Calculations on orthorhombic Ta2O5 (#65) (-1.5% uniaxial deformation along [010]) with PBE0@PBE yield a theoretical band gap of 4.58 eV. When unstrained Ta2O5 (phase not stated) is measured, the band gap is 3.9 eV.
Calculations on trigonal ordered BaZr0.5Ti0.5Se3 (#164) (pressurized to 4.5 GPa) with LAK yield a near-Fermi-level density of states (DOS, window half-width ≈ 0.2 eV) of 0.231 states/eV per atom.
Calculations on rhombohedral LaBiAl2O6 (#155) (+1.5% equibiaxial strain in (0001)) with DFT (r2SCAN) yield a hole effective mass (harmonic mean over directions) of 1.716 m₀.
Calculations on cubic MgMn (#221) with MACE-MPA-0 (machine-learned potential) (remark: not the ground state; without LO-TO splitting) yield an ω_max(Γ) of 236 cm-1.
With DFT (PBE), we obtain for tetragonal TiVO4 (#119) an E_form of -2.66 eV per atom.
With LDA (VWN), we obtain for L12 PdFe3 a net magnetic moment μ of 2.10 μ_B/atom.
With GFN1-xTB (tight binding), we obtain for monoclinic ordered Hf0.25Ti0.75O2 (#6) (+1% equibiaxial strain in (001)) (remark: doubtful: it relaxed to a cell whose proportions differ from the given one's by over 8%) a conduction-band effective mass of 2.58 m₀.
With DFT (LDA), we obtain for rhombohedral Na4Rh2HgSi (#160) an E_form of 0.04 eV per atom.
With DFT (PBEsol), we obtain for rhombohedral Tl3SbS3 (#160) (under +4.5% shear between [0001] and [1-100]) a mean nearest-neighbor separation of 2.679 angstrom, a shortest S–neighbor distance in the first coordination shell of 2.455 angstrom and a maximum first-shell S–neighbour separation r_max of 2.457 angstrom.
Calculations on α-Sn (Fd-3m) with WC yield a V/N of 34.8 Å^3/atom. In the lab, it shows a volume of 34.19 Å³/atom (diffraction).
Calculations on orthorhombic Hf2CoNi3Si4 (#21) (-3% uniaxial deformation along [100]) with MACE-MPA-0 (machine-learned potential) yield a V/N of 13.4 Å^3/atom.
With DFT (PBEsol), we obtain for orthorhombic Ge7C (#38) a near-Fermi-level density of states (DOS, window half-width ≈ 0.2 eV) of 0.145 states/eV per atom.
With SevenNet-0 (machine-learned potential), we obtain for Sr2MgWO6 (I4/m) (-1.2% biaxial strain in the (001) plane) a strain energy of 2.307 meV/atom and an average of the two in-plane principal stresses (tension taken as positive) of -2.420 GPa.
With DFT (PBE), we obtain for rhombohedral Os2CdZn4Ga (#166) (pressurized to 4 GPa) a volume change of -2.673 %.
Calculations on zinc-blende Si0.5Ge0.5 with DFT (PBEsol) yield a density of 3.934 g/cm³, a mean nearest-neighbor separation of 2.399 angstrom, an a-axis lattice constant of 5.540 angstrom and a shortest interatomic distance involving Si of 2.399 angstrom.
With PET-OMAD-S (machine-learned potential), we obtain for wurtzite ZnS (P63mc) (+0.5% uniaxial strain along [0001]) a strain energy of 0.184 meV/atom and a uniaxial stress σ (positive in tension) of 0.622 GPa.
With DFT (PBEsol), we obtain for tetragonal BZrN2Cl (#119) an a-axis lattice constant of 3.924 angstrom, a c lattice constant of 8.785 angstrom, a density of 4.063 g/cm³ and a mean nearest-neighbor separation of 1.791 angstrom.
With DFT (PBEsol), we obtain for an ultrathin sheet of NaC12 (remark: doubtful: differences from other cells or methods may come from unequal k-meshes, smearings or other settings; without LO-TO splitting) an ω_max(Γ) of 1550 cm-1.
With DFT (PBEsol), we obtain for tetragonal Sr2HfPbO6 (#123) a V/N of 14.4 Å^3/atom.
With GFN1-xTB (tight binding), we obtain for hexagonal BN (#187) (+4.5% equibiaxial strain in (0001)) (remark: without LO-TO splitting) an ω_max(Γ) of 1008 cm-1. When unstrained BN (hexagonal, AA' stacking, P63/mmc) is measured, the highest zone-centre phonon is 1366 cm⁻¹ (Raman spectroscopy).
With DFT (PBE), we obtain for orthorhombic Ta3Cr3Ga2 (#25) (remark: doubtful) a largest local spin magnetic moment μ_spin of 0.284 μ_B.
Calculations on orthorhombic HfSn3O8 (#42) (pressurized to 3 GPa) with DFT (PBEsol) yield a V/N of 28.3 Å^3/atom.
With DFT (PBE), we obtain for Al8PAs7 (Pm) (on the lattice of Ga8PAs7) a mean nearest-neighbor separation of 2.462 angstrom and a mean Al-site bond distance (CN = 4) of 2.475 angstrom.
Calculations on tetragonal Zr2InN2 (#139) (pressurized to 2 GPa) with DFT (LDA) (remark: without LO-TO splitting) yield an ω_max(Γ) of 601 cm-1.